Calculated properties

We ran AMSET without the carriers' screening of phonons (r2SCAN's bands fitted to HSE06's, with spin-orbit coupling) on half-Heusler ScNiBi [F-43m] and found that its electron mobility at 300 K (AMSET) is 225 cm² V⁻¹ s⁻¹, its maximum n-type power factor at 300 K (AMSET) is 69.7 μW/(cm K²), its AMSET-predicted Seebeck coefficient α at 300 K for 10¹⁹ cm⁻³ electron doping is -379 uV/K, its zT_max (n-type, 300 K, assumed κ_lat) is 1.13, its μe (AMSET, 300 K, second-best axis) is 225 cm² V⁻¹ s⁻¹ and its electron POP scattering rate at 300 K (undoped crystal) is 11.8 per ps.
We ran PBEsol on B31 NiSi and found that its atomic volume is 12 A^3/atom. In experiments on NiSi (Pnma), the volume is 12.09 Å³/atom (diffraction).
When MgSO3 [R-3] is calculated with r2SCAN, the E_form is -2.0 eV atom⁻¹. Measurements on MgSO3 (phase not stated) find a formation enthalpy of -1007.8 kJ/mol (298 K).
When HfCrB4 [P6/mmm] is calculated with r2SCAN, the max. atomic moment is 2.14 μB, the net magnetization is 0.46 T, the magnitude of the spin polarization at the Fermi level is 57 % and the lowest energy among non-FM spin configurations, referenced to FM is 33 meV per magnetic atom.
When Ti2Ge [P-62m] is calculated with r2SCAN, the line resistivity at 8 nm linewidth and 300 K (square cross-section, r2SCAN with any spin-orbit coupling correction) is 22.1 uOhm cm, the τ_Drude (300 K, r2SCAN, SOC-corrected where applicable) is 19.3 fs, the r2SCAN Ziman electron-phonon resistivity at 77 K, SOC-corrected where applicable is 3.71 uOhm cm, the Drude plasma frequency from r2SCAN, SOC-corrected where applicable is 2.66 eV, the phonon-limited TCR at 300 K (r2SCAN, including any SOC correction) is 0.391 % per K and the r2SCAN electrical resistivity anisotropy ratio (max/min, including any SOC correction) is 5.67.
We ran r2SCAN on Li2CdSn3S8 [R-3m] (no spin) and found that its mass density is 3.98 g cm⁻³ and its cohesive energy Ec is 3.45 eV atom⁻¹.
We ran PBEsol on a La2InN(001) slab [Cmcm] and found that its specific surface energy is 0.8 J/m².
We ran HSE06 on chalcopyrite-type ZnGeP2 (temperature: 600) and found that its HSE06 lattice thermal conductivity κ_lat in the c direction at 600 K from the phonon Boltzmann equation is 18.71 W/m·K.
When Ti5MnSb2 [I4/mcm] is calculated with r2SCAN, the width of the energy window where the principal components of Re ε differ in sign is 0.00 eV, the C* is 3, the lightness L* is 77, the a* is 1, the b* color value (+ yellow, − blue) is 3 and the minimum ħω_p over polarizations is 1.97 eV.
When L10 MnGa [P4/mmm] is calculated with r2SCAN, the max. atomic moment is 3.44 μB, the net magnetization is 0.00 T, the magnitude of the spin polarization at the Fermi level is 0.00 % and the lowest energy among non-FM spin configurations, referenced to FM is -73 meV per magnetic atom. In experiments on MnGa (L1_0, P4/mmm), the saturation magnetisation is 0.78 T.
When triclinic CuWO4 is calculated with derived from Berry phases for the Born charges (r2SCAN+U), the max. principal BEC of W is 7.92 e.
We ran HSE06 on GdAuTe2 [P-421m] and found that its calculated minimum vertical gap between the valence and conduction bands is 0.90 eV.
We ran r2SCAN on CaScAlSiO6 [P21/c] and found that its incompressibility is 117 GPa.
When half-Heusler MgAuSn [F-43m] is calculated with the Boltzmann equation for a metal (r2SCAN, scaled by Ziman's formula, with PBEsol's spin-orbit correction), the r2SCAN Ziman electron-phonon resistivity at 77 K, SOC-corrected where applicable is 1.53 uOhm cm.
When Ca2C [P4/mmm] is calculated with phonons alone in r2SCAN, at 300 K, the r2SCAN electron mean free path at 300 K, including any spin-orbit correction is 8.6 nm and the phonon-limited electrical resistivity at 300 K (r2SCAN, including any spin-orbit correction) is 28.74 uOhm cm.
When Cu2MgGeSe4 [I-42m] is calculated with strained cells' levels (r2SCAN, without spin-orbit coupling), the electron deformation potential is 5.2 eV.
We ran r2SCAN on the (100) surface of Pt5B2 [C2/c] and found that its WF is 5.5 eV.
We ran r2SCAN on MgCdZn2S4 [I-4] and found that its atomic volume is 22 A^3/atom.
We ran r2SCAN on Cd4ZnO5 [R3m] and found that its calculated band gap is 0.1 eV. When Cd0.8Zn0.2O (alloy, Fm-3m) is measured, the optical gap is 2.52 eV (film, Optical gap).
We ran HSE06 on calcium-ferrite-type CaGa2O4 [Pnma] and found that its calculated minimum vertical gap between the valence and conduction bands is 5.26 eV.
When Nb5CuSn3 [P63/mcm] is calculated with r2SCAN, quasi-harmonic to first order, the direction-averaged linear expansion coefficient αL(300 K) computed with the r2SCAN functional is 8.2 10⁻⁶/K, the mean linear CTE (300–1000 K, r2SCAN) is 8.6 10⁻⁶/K, the average Grüneisen parameter at 300 K (r2SCAN) is 1.83 and the r2SCAN thermal pressure coefficient at 300 K is 3.97 MPa/K.
When HfCuGe2 [P4/nmm] is calculated with r2SCAN, with independent particles, the k (film, λ = 248 nm) is 2.70 and the film refractive index at 248 nm is 2.21.
We ran r2SCAN on a Sc7P3(10-10) slab [P63mc] and found that its specific surface energy is 1.4 J/m².
When olivine-type Mn2SiS4 [Pnma] is calculated with r2SCAN, the cutoff MFP giving half of the total lattice thermal conductivity at 300 K by the BTE with the r2SCAN meta-GGA is 34.9 nm, the 4-phonon to total scattering rate ratio for heat-carrying modes (phonon BTE, r2SCAN, 300 K) is 7.1 % and the ratio of polycrystalline to single-crystal lattice thermal conductivity for 50 nm grains at 300 K in r2SCAN is 57.9 %.